KH₂N [Cm, #8] was studied in HSE06, where its cell volume per atom equals 14.2 A^3/atom. In experiments on KH2N (P21/m), the volume is 13.86 Å³/atom (diffraction). Within PBEsol, ScHfGe₄ [Pm, #6] is found to have a cell volume per atom of 17.5 A^3/atom. Within r²SCAN, BaBi₂B₂O₇ [R32, #155] is found to have a cell volume per atom of 14.5 A^3/atom. In₄GaP₂Sb₃ [R3m, #160] (+1% biaxial strain parallel to (0001)) was studied in r²SCAN, where its cell volume per atom equals 30.4 A^3/atom. TaW₃ [Immm, #71] was studied in EAM (force field), where its cell volume per atom equals 16.3 A^3/atom. Zr₅Al [Cmmm, #65] was studied in r²SCAN, where its cell volume per atom equals 21.8 A^3/atom. Within r²SCAN, AgAuSnO₂ [C2/c, #15] is found to have a cell volume per atom of 16.9 A^3/atom. CuAuSn [P42/mmc] was studied in mBEEF, where its cell volume per atom equals 18.8 A^3/atom. Sr₃SnSe₄ [Pm3̄m, #221] was studied in PBEsol, where its cell volume per atom equals 29.0 A^3/atom. Within r2SCAN+D4, RbCaH₂F [P4/mmm, #123] (+1.6% strain applied along the [100] axis) is found to have a cell volume per atom of 18.1 A^3/atom. Cd₅Sn₃Se₈ [R3̄m, #166] (-3% biaxial strain parallel to (0001)) was studied in PBEsol, where its cell volume per atom equals 23.1 A^3/atom. ε-Mn₄N was studied in MS-B86bl, where its cell volume per atom equals 12.4 A^3/atom. In the lab, it shows a volume of 11.57 Å³/atom (diffraction). MgGa₂GeN₄ [I4̄2m, #121] was studied in PBEsol, where its cell volume per atom equals 11.6 A^3/atom. Within PBEsol, SrOs₂O₆ [P3̄1m, #162] is found to have a cell volume per atom of 13.7 A^3/atom. Within PET-OMat-S (machine-learned potential), Fe₃Co₄Ge [P4/mmm, #123] is found to have a cell volume per atom of 11.7 A^3/atom. Cs₄Cu₃Ag [Pmm2, #25] (+2% biaxial strain parallel to (001)) was studied in r2SCAN+D3(BJ)-ATM, where its cell volume per atom equals 39.0 A^3/atom. Within PET-OMat-S (machine-learned potential), InAlN₂ [R3m, #160] (-0.8% biaxial strain parallel to (101̄0)) is found to have a cell volume per atom of 13.1 A^3/atom. Within r²SCAN, Li2PbTe3 [Imm2] is found to have a cell volume per atom of 33.7 A^3/atom. Within PBEsol, Al₂PBi [I4̄2d, #122] (-1.5% strain applied along the [001] axis) is found to have a cell volume per atom of 25.3 A^3/atom. Within AM05, LaLuZrGa₂ [I4̄m2, #119] (at a pressure of 4 GPa) is found to have a cell volume per atom of 22.9 A^3/atom. Within LDA, NaSnSb [R3m, #160] is found to have a cell volume per atom of 29.9 A^3/atom. C11b Cr₂Al [I4/mmm, #139] (-0.8% biaxial strain parallel to (110)) was studied in optB88-vdW, where its cell volume per atom equals 12.4 A^3/atom. cotunnite HfO₂ [Pnma, #62] was studied in PBEsol, where its cell volume per atom equals 9.8 A^3/atom. In experiments on HfO2 (P21/c), the volume is 11.53 Å³/atom (diffraction). RbKLi₂Se₂ [P4mm, #99] was studied in r²SCAN, where its cell volume per atom equals 25.5 A^3/atom.